Computed values

formula; symmetry; system; functional; remark; result; measured
Hf2ZrScSi2Ge2; Pm; -; RPBE; doubtful: it includes the strain energy of another functional's geometry; energy of mixing from HfZrSiGe and HfScSiGe in the Pmn21 structure 0.290 meV/atom; -
Ga2AlN3; P3m1; (11-20) surface, 9.5 Å film; RPBE; -; calculated smallest direct gap 1.828 eV; Ga2AlN3 (alloy, P63mc): band gap = 4.09 eV (film, photoluminescence peak)
InAlN2; I-42d; (110) surface, 8.3 Å film; HSE06@PBE; -; ionization energy 6.08 eV; -
rhombohedral CrBr₃; -; sheet, 1 layer; vdW-DF2; -; ionization energy 6.65 eV; -
Fe3Sn; -; (0001) film, about 8 Å thick, with Si for the outermost Sn; PBE; -; "density of states within about 0.2 eV of the Fermi level 0.777 states/eV per atom; spin polarisation near the Fermi level -24.45 %; largest spin moment on one atom 2.679 μB"; -
Cd3F2Br4; I4/mmm; -; SevenNet-0 (machine-learned potential); -; formation energy -1.26 eV per atom; -
HfZrN2; P-3m1; -; SevenNet-0 (machine-learned potential); -; formation energy -1.75 eV per atom; -
Ti4Si3Ge; Fmmm; Ta substituting for Ti (site 2 of 2), 1 in 16; PBE; -; density of states within about 0.4 eV of the Fermi level 0.621 states/eV per atom; -
monoclinic tantalum niobium tungsten carbide TaNb₂W₃C₅; Cm; -; PET-MAD-S 1.6 (machine-learned potential); -; "shear modulus (Hill average) 137.7 GPa; Young's modulus (Hill average) 353.5 GPa; highest zone-centre vibration of the computed cell 678.3 cm⁻¹; energy of mixing from Nb3W3C5 and Ta3W3C5 in the Cm structure 1.850 meV/atom; Poisson's ratio (Hill average) 0.284; longitudinal speed of sound in a polycrystal 5.931 km/s"; -
monoclinic hafnium zirconium oxide HfZrO₄(100) surface; P2₁; 15.1 Å film; PBEsol; -; ionization energy 7.09 eV; -
trigonal K₂Pb₂Si₂O₇(101̄0) surface; P3̄; 5.0 Å film; MACE-MPA-0 (machine-learned potential); -; surface energy 0.43 J/m²; -
monoclinic sodium silver chloride Na₃Ag₂Cl₅(100) surface; C2/m; 22.9 Å film; PBE; -; "mean distance to the nearest neighbour 2.709 Å; distance between the film's outermost nuclei 21.74 Å; shortest distance between two atoms 2.497 Å"; -